compound; space group; case; method; remark; result; observed
ordered HgSe₀.₄Te₀.₆(100) slab; C2; t_film = 10.3 Å; PET-OMat-S+D3(BJ) (machine-learned potential); doubtful: the cells may differ in a second way, such as a distortion that only some of them made, so their differences needn't come from the stated change; surface energy per unit area 0.36 J m⁻²; -
WSeTe; P3̄m1; neutral selenium on the tungsten site (Se_W), 24-atom supercell, elemental reference states; rev-vdW-DF2; -; formation enthalpy 3.37 eV; -
tetragonal WO₃(100) slab; P4/ncc; t_film = 5.2 Å; vdW-DF-cx; -; E_vac − E_VBM 8.07 eV; -
La₂O₃; P3̄m1; biaxially strained by -1% in the (0001) plane; PBEsol; -; "lattice parameter along the a axis 3.866 Å; lattice parameter c 6.114 Å"; unstrained La2O3 (hexagonal, P-3m1): a = 3.938, c = 6.136 Å (precipitate in Ti alloy)
VPtNi; Imm2; (010) surface, 9.1 Å film; PW91; -; computed E_gap 0.00 eV; -
alpha-GeSe; Pnma; sheet, 1 layer; r2SCAN+rVV10; -; conduction band minimum below the vacuum level 3.44 eV; GeSe (Pnma): electron affinity 4.27 eV (ionisation energy less the band gap)
Ni₃Ge₂; P6̄m2; -; PET-OMat-S (machine-learned potential); -; "elastic stiffness coefficient c44 40.93 GPa; polycrystalline Poisson's ratio ν (Hill average) 0.358; longitudinal wave speed cL in a polycrystal 5.265 km/s; polycrystalline shear wave velocity 2.478 km/s; Debye temperature from elastic constants 351.7 K"; -
WS₂; P6₃/mmc; free-standing 2D crystal, 1 layer thick; r2SCAN+rVV10; -; cleavage energy Ecl 0.37 J m⁻²; -
zinc-blende AlSb(110) slab; -; t_film = 13.2 Å; HSE06; -; E_vac − E_VBM 5.27 eV; ionisation energy 5.22 eV (single crystal, (110) face, 2e+17 carriers per cm³, 300 K, p-type, photoemission threshold)
Ga₃SeS₂; C2/m; free-standing 2D crystal, 1 layer thick; HSE06@PBE; -; conduction band minimum below the vacuum level 3.46 eV; -
TaSTe; I-4m2; -; PBEsol; doubtful; near-Fermi-level density of states (DOS, window half-width ≈ 0.4 eV) 0.631 states/eV per atom; -
CSi₃(112̄0) slab; P3m1; t_film = 6.8 Å; PBE; -; conduction band minimum below the vacuum level 4.53 eV; -